Computed values

* trigonal In2Ga4As3Sb3 (P3m1, #156): PET-OMat-S (machine-learned potential) volume 29 Å³ per atom
* monoclinic RuPSe (P2_1/c, #14), at a pressure of 12 GPa: DFT (r2SCAN) volume 15 Å³ per atom
* tetragonal Hf2Si (I4/mcm, #140), (001)-plane biaxial strain: -1.2%: PET-OMAD-S (machine-learned potential) volume 18 Å³ per atom
* trigonal GaBNSb (P3m1, #156), (0001)-plane biaxial strain: +3.6%: DFT (r2SCAN) volume 16 Å³ per atom
* Bi4Sb2S3 (P-3m1): HSE06+D3 volume 28 Å³ per atom
* cubic LiCa4B3N6 (Im-3m, #229): DFT-LDA volume 12 Å³ per atom; vs measured: volume 12.86 Å³/atom (diffraction)
* rhombohedral Ba4N2HI (R-3m, #166), +1.5% axial strain in the [0001] direction: DFT (PBEsol) volume 27 Å³ per atom
* monoclinic BaBiAs (P2_1/m, #11): r2SCAN+SOC volume 34 Å³ per atom
* RuAl (P4/mmm): DFT (PBEsol) volume 13 Å³ per atom; vs measured: RuAl (Pm-3m): volume 13.39 Å³/atom (diffraction)
* orthorhombic In3GaSbAs3 (Amm2, #38): DFT (PBEsol) volume 28 Å³ per atom
* Zn2STe (P3m1), -2.4% biaxial strain in the (11-20) plane: Stillinger-Weber (force field) volume 24 Å³ per atom
* cubic HfNb3CN3 (Pm-3m, #221): DFT (r2SCAN) volume 11 Å³ per atom
* Mn2Hg2STe3 (R3m): MACE-MPA-0 (machine-learned potential) volume 32 Å³ per atom
* tetragonal AgAlS2 (P-4m2, #115), at a pressure of 0.5 GPa: r2SCAN+D3(BJ)-ATM volume 21 Å³ per atom; vs measured: AgAlS2 (P3m1) at ambient pressure: volume 18.14 Å³/atom (diffraction)
* alpha-SnS (Pnma), +1.5% biaxial strain in the (001) plane: DFT (PBEsol) volume 24 Å³ per atom; vs measured: unstrained SnS (Pnma): volume 24.54 Å³/atom (diffraction)
* monoclinic Ga2Al2Te3S3 (Cm, #8): r2SCAN+rVV10 volume 24 Å³ per atom